SCAN+rVV10 gives V₃Te₂ (I4/mmm, tetragonal) a density of states within about 0.2 eV of the Fermi level of 0.720 states/eV per atom.

MACE-MPA-0 (machine-learned potential) gives ScPtGa (P6₃/mmc, hexagonal) an elastic constant C44 of 31.05 GPa, a Poisson's ratio (Hill average) of 0.337, a longitudinal speed of sound in a polycrystal of 4.083 km/s, a transverse speed of sound in a polycrystal of 2.027 km/s and an elastic Debye temperature of 261.9 K.

r²SCAN predicts that Ba3CaIr2Ag2N2 (Fmmm) has a formation energy of -0.5 eV per atom.

r²SCAN gives InGa₂B₂Bi₅ (R3m, rhombohedral) a volume of 29 Å³ per atom.

HSE06 predicts that Ga₂S₃ (R-3c, rhombohedral) has a computed band gap of 1.5 eV. In experiments on Ga2S3 (Cc), the band gap is 3.2 eV.

PET-MAD-S 1.6 (machine-learned potential) predicts that AgCuTl₂S₄ (I-42m, tetragonal) (+2.4% biaxial strain in the (001) plane) has a volume of 24 Å³ per atom.

PBE0-1/3+SOC predicts that K₂PtTe₂ (Cmc2₁, orthorhombic) has a computed smallest direct gap of 3.316 eV.

r²SCAN predicts that B2 RuAl (Pm-3m) (-4.5% uniaxial strain along [111], other dimensions held) has a lowest optical phonon at the zone centre (negative if imaginary) of 328.6 cm⁻¹, a resistivity from phonons at 300 K (in the basal plane) of 6.244 μΩ cm, a resistivity from phonons at 300 K (along c) of 5.840 μΩ cm, an electron-phonon coupling constant λ of 0.367 and an electrons' mean free path at 300 K of 9.659 nm. Experiment gives unstrained RuAl (Pm-3m) a resistivity of 14.3 μΩ cm (polycrystal, 300 K, van der Pauw).

SOGGA11 gives Ge₂SiC (P-4m2, tetragonal) a density of states within about 0.2 eV of the Fermi level of 0.100 states/eV per atom.

PBEsol gives SrLaAu₂Ga₂ (P-3m1, trigonal) a mean distance from the La site to its 12 nearest neighbours of 3.212 Å.

PBEsol+SOC gives Ni₇Zn (Fm-3m, cubic) a net magnetic moment of 0.4 μB per atom.

HSE06 gives MgPtSi (F-43m, cubic) (remark: without LO-TO splitting) a highest zone-center phonon frequency of 307 cm⁻¹.

MS2 gives AgAlS2 (R3m) a computed smallest direct gap of 2.158 eV. In experiments on AgAlS2 (I-42d), the band gap is 3.13 eV (single crystal, room-temperature gap).

GW (G0W0 from HSE06) gives NaAgF₂ (P2₁/m, monoclinic) (+2% uniaxial strain along [100]) a computed band gap of 4.1 eV.

EV93 predicts that Li₂SrGeSe₂S₂ (Fmm2, orthorhombic) has a mean electron effective mass of 0.47 electron masses.

EAM (force field) gives CoNi₃ (I4/mmm, tetragonal) (remark: without LO-TO splitting) a highest zone-center phonon frequency of 319 cm⁻¹.

PBEsol gives RbTcF₆ (Fm-3m, cubic) (remark: without LO-TO splitting) a highest zone-center phonon frequency of 660 cm⁻¹.

PET-OMat-S+D3(BJ) (machine-learned potential) predicts that ordered Al₀.₅Ga₀.₅Se (Cm, monoclinic) has a shear modulus (Hill average) of 15.31 GPa, a Young's modulus (Hill average) of 38.24 GPa and a Poisson's ratio (Hill average) of 0.249.

LDA (VWN) predicts that InS (Pnnm, orthorhombic) (remark: doubtful: the result may owe much to the strain of another method's geometry) has a computed band gap of 1.3 eV. As measured, InS (Pnnm) has a band gap of 2.07 eV (orthorhombic, 4.2 K).

PBEsol predicts that CaCdO₂ (P4/mmm, tetragonal) has a lowest optical phonon at the zone centre (negative if imaginary) of 130.8 cm⁻¹.

r²SCAN predicts that ordered K₀.₂₅Rb₀.₇₅BrF (Amm2, orthorhombic) has a volume of 26 Å³ per atom.

PET-OMat-S (machine-learned potential) predicts that ordered Ba₀.₅Sr₀.₅ZnIn (P-3m1, trigonal) has an elastic constant C44 of 12.78 GPa, a Poisson's ratio (Hill average) of 0.269, a longitudinal speed of sound in a polycrystal of 3.032 km/s, a transverse speed of sound in a polycrystal of 1.705 km/s and an elastic Debye temperature of 182.5 K.

PBEsol gives Nb₅Pd (Cmmm, orthorhombic) (remark: without LO-TO splitting) a highest zone-center phonon frequency of 241 cm⁻¹.

r²SCAN predicts that RuCo₃Ni₂ (P3m1, trigonal) has a net magnetic moment of 1.2 μB per atom.

HSE06 gives tetragonal PbTiO3 (P4mm) a computed smallest direct gap of 3.994 eV.

PET-MAD-S 1.6 (machine-learned potential) predicts that ordered LaY₂Sn₀.₅Si₀.₅C (I4/mmm, tetragonal) has a bulk modulus of 76 GPa.

LDA predicts that Sr₂MgIn₃ (Cm, monoclinic) has a density of states within about 0.4 eV of the Fermi level of 0.461 states/eV per atom.

PBEsol predicts that PdSe₂ (Pbca, orthorhombic) (+2% uniaxial strain along [100]) has a volume of 19 Å³ per atom. In experiments on unstrained PdSe2 (Pbca), the volume is 21.20 Å³/atom (diffraction).

HISS predicts that In₄Al₂AsSb₅ (P3m1, trigonal) (+2% biaxial strain in the (0001) plane, other dimensions held) has a computed smallest direct gap of 0.480 eV, an energy relative to the unstrained cell of 10.10 meV/atom and a mean in-plane stress, positive in tension of 2.476 GPa.

TPSS gives anti-NiAs-type NbN (+1.5% uniaxial strain along [1-100], other dimensions held) a computed band gap of 0.0 eV. Experiment gives unstrained NbN (Fm-3m) a band gap of 0 eV (a metal, no gap).

SevenNet-0 (machine-learned potential) predicts that Sc₆Sn₂N (Fm-3m, cubic) has a formation energy of -0.9 eV per atom.

LDA gives V3Co (Pm-3n) a computed band gap of 0.0 eV.